Simulation summary

PuIr3B2 [P6/mmm, No. 191] was studied in MS-PBEl, where its magnetization M equals 0.9 μ_B/atom.
Within DFT-HSE06, Hf2CoMg [F-43m, No. 216] is found to have a magnetization M of 0.2 μ_B/atom.
Within DFT-PBEsol, MnGe [P213] (+3% uniaxial strain along [001], other dimensions held) is found to have a magnetization M of 1.0 μ_B/atom. Experimentally, unstrained MnGe (cubic B20 (FeSi type), P213) has a saturation moment per atom of 1 μB (ceramic, high-field magnetisation).
Ti4MnSe8 [R-3m, No. 166] was studied in TASK, where its magnetization M equals 0.5 μ_B/atom.
lanthanum cobaltate [Imma, No. 74] was studied in optB86b-vdW, where its magnetization M equals 0.0 μ_B/atom. Experimentally, LaCoO3 (phase not stated) has a saturation moment per atom of 0.12 μB (10 K, tensile-strained epitaxial film on LSAT(110), magnetization curve).
Within DFT-r2SCAN, Sr3V2Se7 [I4/mmm, No. 139] (at 1.5 GPa) is found to have a magnetization M of 0.2 μ_B/atom.
Fe8Pt6CoPd [P-1] (at 5 GPa) was studied in DFT-HSE06, where its magnetization M equals 1.9 μ_B/atom.
Ta3Cr4 [I4/mmm, No. 139] (on the lattice of Ta3Nb4) was studied in DFT-HSE06, where its magnetization M equals 1.3 μ_B/atom.
Cr2TiNbN4 [P2/m, No. 10] (spins parallel) was studied in WC, where its magnetization M equals 0.4 μ_B/atom.
Within DFT-r2SCAN, Eu2Zn7Al [P-4m2, No. 115] (+2% uniaxial strain along [110], other dimensions held) is found to have a magnetization M of 1.4 μ_B/atom.
Within DFT-HSE06, TaMnIrNi [Pmmm, No. 47] is found to have a magnetization M of 0.7 μ_B/atom.
SrCuNi2F8 [Cmmm, No. 65] was studied in DFT-HSE06, where its magnetization M equals 0.4 μ_B/atom.
Sc2MnPt9 [I4/mmm, No. 139] (I4/mmm order with 67% unlike pairs) was studied in r2SCAN+rVV10 (remark: not the ground state), where its magnetization M equals 0.4 μ_B/atom.
Within MGGAC, NpSn3 [P4/mmm, No. 123] (+1.5% biaxial strain in the (100) plane, other dimensions held) is found to have a magnetization M of 0.0 μ_B/atom.
Fe2YO [Imma, No. 74] (-1.5% uniaxial strain along [010], other dimensions held) was studied in DFT-PBEsol, where its magnetization M equals 0.2 μ_B/atom.
BaCoO2 [Cmme] (+0.75% biaxial strain in the (010) plane) was studied in DFT-PBEsol, where its magnetization M equals 0.0 μ_B/atom.